1. Sr6BiAl(BO3)6 (R-3), V_O^0, O-rich: r²SCAN formation energy 5.49 eV
2. V7Ge (Pm-3), (201)-oriented surface: r²SCAN work function 4.40 eV
3. Zr2Ir3In2 (R-3m): r²SCAN shear modulus 55 GPa, Young's modulus 149 GPa
4. InP3O9 (Cc): HSE least vertical distance from the electrons' band to the next, near its edge, in HSE06, up to 5 eV 1.36 eV
5. ZrNiGe (P-62m): r²SCAN shear modulus 84 GPa, Young's modulus 214 GPa
6. Gd8MnAl7O24 (P-1): r²SCAN volume 10.5 Å³/atom
7. calcium ferrite-type CaAl2O4 (Pnma): r²SCAN+rVV10 volume 9.3 Å³/atom [measured: CaAl2O4 (P21/c): volume = 12.73 Å³/atom (diffraction)]
8. BeSnP2 (I-42d): the study of doping limits (r²SCAN, against HSE06's band edges) n-type doping limit below the conduction-band bottom -0.05 eV, p-type doping limit above the valence-band top -0.10 eV, lower doping limit -0.10 eV
9. MgInGaTe4 (I-4), (100) surface: r²SCAN+rVV10 surface energy 0.53 J/m2
10. FeB2 (Pnma): r²SCAN energy of the cheapest swap of two unlike atoms 4.57 eV
11. WMn8Ni9Al18 (C2/m): r²SCAN shear modulus 79 GPa, Young's modulus 197 GPa
12. BaZnO2 (P3121): a search for hops corrected in HSE06 (with a learned potential, which alone relaxed some or all structures) migration barrier for interstitial Cu along the easiest path, by HSE06 0.44 eV
13. CuZn2(BC4N4)3(CN)4 (Cm): r²SCAN+rVV10 shear modulus 8 GPa, Young's modulus 22 GPa
14. Ga16SnGe7S8 (I-4), (101)-oriented surface: r²SCAN (remark: may be polar) surface energy 0.76 J/m2
15. Ca6SnO8 (Fm-3m): a hybrid's calculation of manganese's light (HSE06 ΔSCF on r²SCAN+U's structure, scaled to measurement) energy of Mn²⁺'s emission 2.115 eV
16. Y2Rh3Ga (R-3m): r²SCAN bulk modulus 141 GPa